Within r2SCAN0, RbAg2SbS4 in P3221 is found to have a theoretical VBM–CBM gap of 2.83 eV. In experiments on GaS (P63/mmc), the refractive index is 2.715 (at 633 nm). beta-GaS in P63/mmc was studied in HSEsol (remark: of the electrons alone, at long wavelengths), where its refractive index n equals 2.34 and its Δn equals 0.409. Within revPBE, LiV3O8 in P21/m (remark: without LO-TO splitting) is found to have a highest-frequency Γ mode without LO–TO splitting of 1018 1/cm. Experiment gives IrS2 (Pnma) a volume of 16.54 Å³/atom (diffraction). Within B3LYP, IrS2 in Pnma is found to have an atomic volume of 17.5 Å^3/atom. In the lab, Cu3CdTi4O12 (Im-3) shows a volume of 10.09 Å³/atom (diffraction). Within RPBE, Cu3CdTi4O12 in Im-3 is found to have an atomic volume of 10.6 Å^3/atom. In the lab, VN (Fm-3m) shows a C44 of 133 GPa (film, line-focus acoustic microscopy). Within PBE+D3, rock-salt VN in Fm-3m is found to have an elastic modulus C33 of 676 GPa, an elastic modulus C44 of 127 GPa and an elastic modulus C66 of 127 GPa. K3Cr2P3S12 in P21/c was studied in HSE06+D3 (remark: it relaxed far from the starting structure), where its unit-cell edge length a equals 9.530 angstrom, its b equals 11.683 angstrom, its c-axis lattice parameter equals 19.105 angstrom and its unit-cell angle β equals 113.39 °. Measurements on RbSc(SeO3)2 (P63mc) find an optical gap of 4.9 eV (298 K, UV-vis diffuse reflectance). RbSc(SeO3)2 in P63mc (based on the r2SCAN crystal structure) was studied in CAM-B3LYP, where its theoretical smallest valence-to-conduction band separation at the same k-point equals 9.15 eV. As measured, KBr (Fm-3m) has a band gap of 7.5 eV (rock-salt, approximate). Within G0W0@r2SCAN, B1 KBr (geometry from r2SCAN plus rVV10 nonlocal correlation) is found to have a theoretical VBM–CBM gap of 7.56 eV. When Fe2O3 (R-3c) is measured, the saturation moment per atom is 0.002 μB (α (hematite), in a saturating field, along perpendicular to [111], weak ferromagnetic moment of canted antiferromagnet). alpha-Fe2O3 in R-3c was studied in GGA-PBEsol (remark: in its own antiferromagnetic order), where its magnetic moment equals 0.00 Bohr magnetons per atom. Within HSEsol, Cd2SiO4 in Fddd is found to have an atomic volume of 12.2 Å^3/atom. As measured, Cs2Hg6S7 (P42nm) has a band gap of 1.61 eV. Within r2SCAN0, Cs2Hg6S7 in P42nm (geometry from r2SCAN plus rVV10 nonlocal correlation) is found to have a theoretical smallest valence-to-conduction band separation at the same k-point of 2.35 eV. In the lab, Yb2CdS4 (Fd-3m) shows a = 11.068 Å (spinel). Yb2CdS4 in Fd-3m was studied in revTPSS, where its unit-cell edge length a equals 11.176 angstrom. Experiment gives CeCo3B2 (P6/mmm) a Debye temperature of 278 K (calorimetric, specific heat). Within revPBE, CeCo3B2 in P6/mmm is found to have a longitudinal sound speed of 6.47 km s⁻¹, a shear sound velocity of 3.64 km s⁻¹ and a T_Debye of 537 K. CoTiO3 in R-3 was studied in r2SCAN+D4, where its theoretical smallest valence-to-conduction band separation at the same k-point equals 1.37 eV. Experiment gives B4C (R-3m) a band gap of 2.1 eV (rhombohedral, 298 K, listed as direct). rhombohedral B4C (based on the r2SCAN crystal structure) was studied in G0W0@PBE, where its theoretical smallest valence-to-conduction band separation at the same k-point equals 2.57 eV. celestine (SrSO4) was studied in B3LYP, where its theoretical smallest valence-to-conduction band separation at the same k-point equals 8.22 eV. Within HSE, Ba2GdInTe5 in Cmc21 is found to have a spin magnetic moment of Gd of 7.04 Bohr magnetons. Within r²SCAN, CaZn2 in Imma is found to have an isotropic shear modulus of 26.9 GPa, a Young's modulus (isotropic average) of 68.5 GPa, an isotropic Poisson ratio ν of 0.275, an elastic modulus C12 of 14.9 GPa, an elastic modulus C13 of 37.4 GPa and an elastic modulus C33 of 73.4 GPa. As measured, CrPt3 (Pm-3m) has a volume of 14.52 Å³/atom (diffraction). Within r2SCAN+D4, L12 CrPt3 in Pm-3m is found to have an atomic volume of 14.7 Å^3/atom. Experiment gives CuCl (F-43m) a band gap of 3.4 eV (0 K). zinc-blende CuCl in F-43m was studied in revPBE+D3, where its theoretical VBM–CBM gap equals 0.74 eV. Within r2SCAN-L, B19 TiPd in Pmma is found to have a magnetic moment of 0.00 Bohr magnetons per atom. In the lab, AgI (P63mc) shows a C33 of 35.4 GPa (β, single crystal, 298 K, constant electric field), a C44 of 3.7 GPa (wurtzite, 298 K) and a C66 of 3.99 GPa (wurtzite, 298 K). β-AgI in P63mc was studied in B3LYP, where its elastic modulus C33 equals 35.8 GPa, its elastic modulus C44 equals 5.4 GPa and its elastic modulus C66 equals 6.0 GPa. In the lab, MgBr2 (P-3m1) shows a formation enthalpy of -517 kJ/mol (trigonal). MgBr2 in P-3m1 was studied in revPBE (remark: it relaxed far from the starting structure), where its formation enthalpy equals -1.49 eV/atom. Experimentally, IrSb3 (Im-3) has a formation enthalpy of -182 kJ/mol (powder, high-temperature direct synthesis calorimetry). Within r²SCAN, IrSb3 in Im-3 is found to have a formation enthalpy of -0.41 eV/atom. Fe2As in P4/nmm was studied in RPBE, where its formation enthalpy equals -0.01 eV/atom. Within optB86b-vdW, siderite (FeCO3) is found to have a theoretical smallest valence-to-conduction band separation at the same k-point of 0.22 eV. Experiment gives NiO (Fm-3m) a refractive index of 2.37 (293 K) and a size of the birefringence of 0.003 (at 590 nm, thin layer, single antiferromagnetic domain below Néel temperature, optic axis [111], approximate). NiO in Fm-3m (on the r2SCAN+U structure) was studied in r2SCAN+U with independent particles and HSE06's gap, at 589 nm, where its refractive index n equals 2.25 and its Δn equals 0.00147. chalcopyrite-type ZnSnP2 was studied in vdW-DF-cx, where its elastic modulus C33 equals 108 GPa, its elastic modulus C44 equals 51.9 GPa and its elastic modulus C66 equals 51.9 GPa. Measurements on CsPbI2Br (P21/m) find a volume of 48.16 Å³/atom (295 K, diffraction). CsPbI2Br in Pnma was studied in revPBE+D3, where its atomic volume equals 45.5 Å^3/atom. NaClO3 in P213 was studied in r2SCAN0, where its theoretical VBM–CBM gap equals 8.84 eV. Experimentally, InSb2Se4Br (C2/m) has a = 20.772, b = 4.002, c = 11.939 Å (293 K, X-ray diffraction, on the paper's own axes). Within PBE+D3, InSb2Se4Br in C2/m is found to have a unit-cell edge length a of 20.692 angstrom, a b of 4.011 angstrom, a c-axis lattice parameter of 11.851 angstrom and a unit-cell angle β of 118.46 °.